Simulation summary

Compound & Space group & System & experiment & Functional & Remark & Result \\
\hline
shandite Sn$_2$Ni$_3$S$_2$ & - & - & volume = 16.19 Å³/atom (diffraction) & DFT (LDA) & - & cell volume per atom 15.4 Å3/atom \\
half-Heusler BiPtLu & F$\bar{4}$3m & - & a = 6.58 Å (half-Heusler (MgAgAs type), single crystal, X-ray diffraction) & DFT-PBEsol & - & a 6.581 Å; D$_{calc}$ 13.49 g/cc; mean NN distance 2.850 Å \\
AlGa$_2$InAs$_4$ & Cm & - & - & PET-MAD-S 1.6 (machine-learned potential) & - & cell volume per atom 24.2 Å3/atom \\
GaAl2As3 & P3m1 & +1.2% biaxial strain in the (0001) plane & - & PET-MAD-S 1.6+D3(BJ) (machine-learned potential) & - & frequency of the lowest Γ-point optical mode (negative values denote imaginary frequencies) 62.60 1/cm \\
Pt4VNb3O13 & R3m & - & - & PBE+U & - & a 7.694 Å; length of lattice vector c 16.74 Å \\
Al$_3$In$_3$PAs$_5$ & Cm & uniaxial ε_[001] = -4.5%, ε$_⊥$ = 0 & - & DFT (LDA) & - & CBM effective mass 0.07 m0 \\
CdCaPI & Pmm2 & at 1 gigapascals & - & DFT-r2SCAN & - & frequency of the lowest Γ-point optical mode (negative values denote imaginary frequencies) 31.70 1/cm \\
TiN & - & ε_[110] = +1.5%, uniaxial & - & DFT-PBEsol & - & DOS within ~0.2 eV of E$_F$ 0.408 states/eV per atom; average electron speed at the Fermi level 7.213 10⁵ m/s; strain-induced change in total energy 3.035 meV atom⁻¹; longitudinal stress in uniaxial tension (+) or compression (−) 6.904 GPa \\
InP & - & - & highest zone-centre phonon = 305 cm⁻¹ (zinc blende, single crystal, 300 K, Raman scattering) & Vashishta (force field) & without LO-TO splitting & highest Γ-point phonon frequency 320 1/cm \\
TiZrSn$_2$O$_6$ & Amm2 & - & - & DFT-PBE & doubtful & CBM effective mass 1.06 m0 \\
SnTiZrSe$_6$ & - & 2D sheet, +1.2% in-plane biaxial strain & - & DFT-r2SCAN & - & CBM depth below vacuum 5.52 eV \\
SnCaO$_3$ & Pm$\bar{3}$m & lattice fixed to that of CaTiO$_3$ & - & DFT-r2SCAN & - & CBM effective mass 0.31 m0 \\
Hf$_2$BaSrO$_6$ & P4/mmm & - & - & DFT-PBEsol & doubtful & computed E$_g$ (direct) 3.957 eV \\
In$_2$ZnS$_4$ & - & 2D sheet, -1.2% in-plane biaxial strain & - & revPBE & doubtful & work function Φ 4.14 eV \\
LuF$_3$ & P$\bar{3}$m1 & (0001) in-plane biaxial strain of +1.2% & - & DFT-PBE & - & CBM effective mass 0.52 m0 \\
Zn$_3$Hg$_5$S$_4$Se$_4$ & Cm & - & - & Stillinger-Weber (force field) & - & cell volume per atom 24.5 Å3/atom \\
Zr$_2$TiHfO$_8$ & P$\bar{1}$ & (001) in-plane biaxial strain of -3% & - & DFT-r2SCAN & - & longest O–neighbour distance in the first coordination sphere 2.130 Å; out-of-plane strain normal to (001) 2.463 % \\
ZnCd$_5$S$_2$Se$_4$ & P3m1 & - & - & r2SCAN+D3(BJ) & doubtful: it includes the strain energy of another functional's geometry & formation energy from the elements -0.76 eV per atom \\
CdHgFe$_2$ & Fm$\bar{3}$m & - & - & MACE-MPA-0 (machine-learned potential) & not the ground state & frequency of the lowest Γ-point optical mode (negative values denote imaginary frequencies) 78.28 1/cm \\
CdSbS2Br & C2/m & - & - & DFT-r2SCAN & - & mean bond length between the Sb site and its 5 nearest neighbours 2.744 Å \\
Tl$_2$V$_3$Y$_3$C$_2$ & P$\bar{4}$m2 & - & - & PET-OMat-S (machine-learned potential) & - & elastic stiffness constant C$_{44}$ 43.60 GPa; Poisson's ratio (Voigt–Reuss–Hill average) 0.237; longitudinal wave speed c$_L$ in a polycrystal 4.562 km s⁻¹; S-wave velocity of the polycrystalline material 2.679 km s⁻¹; Debye temperature from elastic constants 331.8 K \\
delafossite ScCuO2 & R-3m & -1.2% uniaxial strain along [0001] & - & DFT-PBEsol & - & frequency of the lowest Γ-point optical mode (negative values denote imaginary frequencies) 132.9 1/cm; average electronic part of the relative permittivity 6.063; static refractive index n(0) averaged over directions 2.462; refractive index difference n$_e$ − n$_o$ -0.175 \\
TaZrN$_2$ & P$\bar{6}$m2 & - & - & MACE-MPA-0 (machine-learned potential) & without LO-TO splitting & highest Γ-point phonon frequency 620 1/cm \\
NiPdGeSi & Pm & - & - & DFT-PBEsol & - & cell volume per atom 13.9 Å3/atom \\